DFT results

HSE06@PBE run on MoWS2Te2 (Cm) finished: calculated band gap = 1.3 eV
DFT-PBE run on titanium digermanide, (010)-oriented slab, thickness: approx. 11 Å finished: calculated band gap = 0.0 eV
HSE06@PBE run on GaAl3PN3 (P63mc) finished: calculated band gap = 2.1 eV
DFT-HSE06 run on hexagonal sodium bismuthide (P63/mmc) finished: calculated band gap = 0.2 eV [lab value: Na3Bi (P63/mmc): band gap 0.36 eV (film, 1 layer, 5 K, scanning tunnelling spectroscopy)]
PBE0@PBE run on δ-gallium(II) selenide, two-dimensional crystal, 1L finished: calculated band gap = 3.5 eV [lab value: GaSe (P63mc): band gap 3.5 eV (film, 1 layer, 77 K, scanning tunnelling spectroscopy)]
PBE0@PBE run on SnSi2Ge3 (Imm2) finished: calculated band gap = 1.5 eV
HSE03 run on strontium zirconium tin oxide Sr2ZrSnO6 (P4/mbm) finished: calculated band gap = 4.0 eV
DFT (LDA) run on alpha-cesium chloride (110) (Pm-3m), 8.6 Å thick film finished: calculated band gap = 4.2 eV [lab value: bulk CsCl (Pm-3m): band gap 8.3 eV]
DFT (LDA) run on HfZr2GeO8 (I-4) finished: calculated band gap = 4.3 eV
DFT-r2SCAN run on CuAgAs2S2 (100) (Pmn21), 5.8 Å thick film finished: calculated band gap = 1.3 eV
HSE06@PBE run on rutile-type silicon dioxide (110), 14.7 Å thick film finished: calculated band gap = 5.9 eV [lab value: bulk SiO2 (P42/mnm): optical gap 8.75 eV (single crystal, 290 K, optical absorption threshold)]
DFT (LDA) run on RuOCl2 (Immm) finished: calculated band gap = 0.0 eV